Calculated properties

infinite-layer CuCaO2, Bi_Cu, 1 in 8
functional: PBE+D3(BJ)
electronic DOS in a window of about ±0.4 eV centered on the Fermi energy: 0.165 states/eV per atom

GaAl2P2As in P3m1, Pb substituting for Al (next to 3 As and 1 P), 1 in 8
functional: PBE+D3
remark: doubtful: the cell isn't fully relaxed
total magnetization of the cell: 0.658 Bohr magnetons
maximum spin magnetic moment on a single atom: 0.138 Bohr magnetons

RbNaH2O2 in Pm, under +1% of biaxial strain in the (001) plane (on the ordered crystal's own axes)
functional: HSE06@PBE
calculated largest energy gap near the Fermi level: 4.222 eV
calculated ε(lowest unoccupied) − ε(highest occupied): 4.222 eV

Ga2CO in P3m1, neutral Ga interstitial, 36-atom cell, from the pure elements
functional: PBE
defect formation enthalpy ΔH_f: 1.97 eV

bismuth oxyselenide in I4/mmm, #139, P_O, 1 in 10
functional: PBEsol
cell length a: 3.947 Å
lattice parameter c: 12.25 Å
doped-site bond distance d_avg, averaged over the 4 nearest neighbours: 2.594 Å
lattice volume change on a per-atom basis: 4.442 %

SnSSe in P3m1, #156, 2D slab, 3 layers
functional: PBE+D3(BJ)
remark: doubtful
CBM depth below vacuum: 5.20 eV

Ca2Au2Pb in P4/mbm
functional: LDA
electronic DOS in a window of about ±0.4 eV centered on the Fermi energy: 0.446 states/eV per atom

Pd3Lu in Pm-3m, #221, V_Lu^{0}, 32-atom cell, Pd-rich
functional: PBEsol
defect formation enthalpy ΔH_f: 2.26 eV

GaAl2N3 in P3m1, Mg substituting for Al (site 1 of 4), 25% Mg
functional: PBEsol+D3(BJ)
remark: doubtful: the moment doesn't fit the electron count, so bands are partly filled on this k-mesh
total magnetization of the cell: 0.881 Bohr magnetons
maximum spin magnetic moment on a single atom: 0.294 Bohr magnetons

Al5Ga3Te4Se4, neutral Al-on-Ga antisite (next to 1 Al and 3 Se) in a sheet, 32-atom cell, from the pure elements
functional: MACE-MPA-0 (machine-learned potential)
defect formation enthalpy ΔH_f: -0.10 eV

θ-aluminum oxide(100) slab in C2/m, #12, 22.9 Å film
functional: PET-OMAD-S (machine-learned potential)
E_surf: 0.73 J/m2
experimental value: Al2O3 (phase not stated): mean surface energy = 0.905 J/m² (polycrystal)

rock-salt calcium sulphide, P_S, 6.25% P
functional: LDA
total magnetization of the cell: 0.966 Bohr magnetons
maximum spin magnetic moment on a single atom: 0.242 Bohr magnetons

WSSe, P_S in a sheet, 1 in 12
functional: PBE0@PBE
remark: doubtful
CBM depth below vacuum: 5.10 eV

Sb2SeTe2 in Pm, #6
functional: PBE+D3(BJ)
cell length a: 7.257 Å
b lattice parameter: 4.190 Å
lattice parameter c: 10.08 Å
density: 6.445 g cm⁻³
mean NN distance: 2.945 Å
conventional-cell β: 103.9 degrees

Si4Ge3C in R3m, Ga substituting for Si (site 2 of 2), under +3% of biaxial strain in the (111) plane, 1 in 16
functional: PBEsol
remark: doubtful
electronic DOS in a window of about ±0.4 eV centered on the Fermi energy: 0.191 states/eV per atom

Nb2CN(11-20) slab in P3m1, #156, 6.5 Å film
functional: r2SCAN
electronic DOS in a window of about ±0.2 eV centered on the Fermi energy: 0.493 states/eV per atom

Mo3WS3Se5 in P3m1, #156, As_S (site 3 of 3), 1 in 9
functional: PBE+D3(BJ)
ΔE_sub: 1.70 eV

ordered MoS1.5Te0.5 in P3m1, #156, S_i^{0}, 24-atom cell, from the pure elements
functional: r2SCAN+D3(BJ)
defect formation enthalpy ΔH_f: 1.41 eV

lithium orthoantimonate(100) slab in I4/mmm, #139, 10.4 Å film
functional: r2SCAN
CBM depth below vacuum: 3.60 eV

copper(II) oxide(101) slab in P42/mmc, #131, 5.1 Å film
functional: PBE
E_surf: 0.50 J/m2

AlCdBaSi2 in P3m1, #156, V_Al^{0}, 30-atom cell, from the pure elements
functional: AM05
remark: doubtful: it includes the strain energy of another functional's geometry
defect formation enthalpy ΔH_f: 0.75 eV

Cu3Ni2 in C2/m, #12
functional: PBEsol
shortest nearest-neighbor distance: 2.439 Å

WGeSi(100) slab in I4mm, #107, 9.8 Å film
functional: PBEsol
calculated electronic band gap: 0.00 eV

caesium calcium bromide(10-10) slab in P63/mmc, #194, 20.0 Å film
functional: LDA
CBM depth below vacuum: 2.27 eV

Na2IrO3 in C2/m
functional: LDA
electronic DOS in a window of about ±0.4 eV centered on the Fermi energy: 0.547 states/eV per atom
spin polarisation in the vicinity of the Fermi level: -23.46 %
maximum spin magnetic moment on a single atom: 0.434 Bohr magnetons
experimental value: ordered moment = 0.22 μB (single crystal, for Ir, single-crystal neutron diffraction)

AgCuAl3 in P3m1, neutral Cu-on-Ag antisite, 30-atom cell
functional: PBEsol
electronic DOS in a window of about ±0.4 eV centered on the Fermi energy: 0.302 states/eV per atom

GaAu, (001) thin film, about 10 Å thick
functional: revPBE
workfunction: 4.13 eV

Hf3TiCN3 in P4mm, (110) surface, 6.8 Å film
functional: PBE
E_surf: 1.42 J/m2

Cd3SSeTe in Imm2, #44
functional: PBE
harmonic mean of the directional hole effective masses: 0.153 m_0

Nb2Ta2HfC5 in Cm, #8, N_C (next to 3 Nb and 3 Ta), 1 in 15
functional: r2SCAN
cell length a: 5.515 Å
b lattice parameter: 3.184 Å
lattice parameter c: 13.11 Å
doped-site bond distance d_avg, averaged over the 6 nearest neighbours: 2.311 Å
lattice volume change on a per-atom basis: -0.125 %

gamma-copper iodide(110) slab in F-43m, #216, 10.5 Å film
functional: PBEsol
IP: 4.67 eV
experimental value: CuI (F-43m): ionisation energy = 6 eV (photoemission threshold)

zirconium mononitride in P63/mmc, #194
functional: PBE
volume per atom: 12.5 Å^3/atom
experimental value: ZrN (Fm-3m): volume = 11.99 Å³/atom (diffraction)